DFT results

MEAM (force field) gives 2H-carborundum [P6<sub>3</sub>mc] (+2% biaxial strain in the (11-20) plane, other dimensions held) (remark: without LO-TO splitting) a highest zone-center phonon of 1193 cm⁻¹. When unstrained SiC (3-layer polytype, F-43m) is measured, the highest zone-centre phonon is 795 cm⁻¹ (Raman).

GGA-PBE predicts that PbFCl-type zirconium oxide sulfide (-1% uniaxial strain along [110]) (remark: without LO-TO splitting) has a highest zone-center phonon of 564 cm⁻¹.

DFT-LDA gives hexagonal titanium orthosilicate [P-6m2] (+3% uniaxial strain along [1-100]) (remark: without LO-TO splitting) a highest zone-center phonon of 1202 cm⁻¹.

revPBE+D3(BJ) gives hexagonal elemental thallium [P6<sub>3</sub>/mmc] (remark: without LO-TO splitting) a highest zone-center phonon of 95 cm⁻¹.

SevenNet-l3i5 (machine-learned potential) gives Na4ZnTe2Cl2 [I4/mmm] (remark: without LO-TO splitting) a highest zone-center phonon of 250 cm⁻¹.

MACE-MPA-0 (machine-learned potential) gives PdPb2Zn [Pmm2] (remark: without LO-TO splitting) a highest zone-center phonon of 164 cm⁻¹.

PBE+D3(BJ) gives Hg2AsCl [R3m] (remark: without LO-TO splitting) a highest zone-center phonon of 187 cm⁻¹.

GGA-PBEsol predicts that trigonal Ge<sub>3</sub>Si<sub>2</sub>Sn<sub>3</sub> [P3m1] (remark: without LO-TO splitting) has a highest zone-center phonon of 434 cm⁻¹.

PET-OMat-S (machine-learned potential) gives TaNbO4 [Cmmm] (remark: without LO-TO splitting) a highest zone-center phonon of 666 cm⁻¹.

vdW-DF2 predicts that hexagonal AlBaPb [P-6m2] (remark: without LO-TO splitting) has a highest zone-center phonon of 222 cm⁻¹.

PW91 predicts that hexagonal trisodium bismuthide [P6<sub>3</sub>/mmc] (remark: without LO-TO splitting) has a highest zone-center phonon of 182 cm⁻¹.

r²SCAN gives hcp yttrium [P6<sub>3</sub>/mmc] (remark: without LO-TO splitting) a highest zone-center phonon of 159 cm⁻¹.

EAM (force field) gives tetragonal CoCuNi [I4mm] (remark: without LO-TO splitting) a highest zone-center phonon of 270 cm⁻¹.

GGA-PBEsol predicts that Cs2HfCl6 [Fm-3m] (remark: without LO-TO splitting) has a highest zone-center phonon of 330 cm⁻¹.

MACE-MPA-0 (machine-learned potential) gives cubic HfN<sub>4</sub>Sc<sub>3</sub> [Pm-3m] (+3% uniaxial strain along [001]) (remark: without LO-TO splitting) a highest zone-center phonon of 505 cm⁻¹.

PET-OMat-S+D3(BJ) (machine-learned potential) gives rhombohedral Bi2Se3 [R-3m] (+3% biaxial strain in the (0001) plane) (remark: without LO-TO splitting) a highest zone-center phonon of 161 cm⁻¹. As measured, unstrained Bi2Se3 (rhombohedral, R-3m) has a highest zone-centre phonon of 174 cm⁻¹ (Raman spectroscopy).

PET-OMat-S (machine-learned potential) gives tetragonal Ge<sub>3</sub>Si<sub>7</sub> [I-4m2] (remark: without LO-TO splitting) a highest zone-center phonon of 492 cm⁻¹. Measurements on Ge3Si7 (alloy, Fd-3m) find a highest zone-centre phonon of 499 cm⁻¹ (film, Raman).

PET-OMAD-S (machine-learned potential) gives trigonal trimagnesium diphosphide [P-3m1] (remark: without LO-TO splitting) a highest zone-center phonon of 337 cm⁻¹.

GGA-PBE gives L12 Cu<sub>3</sub>Pt (remark: without LO-TO splitting) a highest zone-center phonon of 222 cm⁻¹.

GGA-PBEsol predicts that hcp elemental rhodium (remark: without LO-TO splitting) has a highest zone-center phonon of 255 cm⁻¹.

PBE+D3(BJ) predicts that monoclinic HfPtS<sub>4</sub> [P2/m] (remark: without LO-TO splitting) has a highest zone-center phonon of 347 cm⁻¹.

rev-vdW-DF2 gives rhombohedral zinc(II) chloride [R-3m] (remark: without LO-TO splitting) a highest zone-center phonon of 251 cm⁻¹.

GGA-PBE predicts that ScInGaN3 [P-3m1] (on the lattice of ScInAlN3) (remark: without LO-TO splitting) has a highest zone-center phonon of 654 cm⁻¹.

SevenNet-l3i5 (machine-learned potential) gives hexagonal Al<sub>3</sub>C<sub>4</sub>Ta<sub>2</sub> [P6<sub>3</sub>/mmc] (remark: without LO-TO splitting) a highest zone-center phonon of 858 cm⁻¹.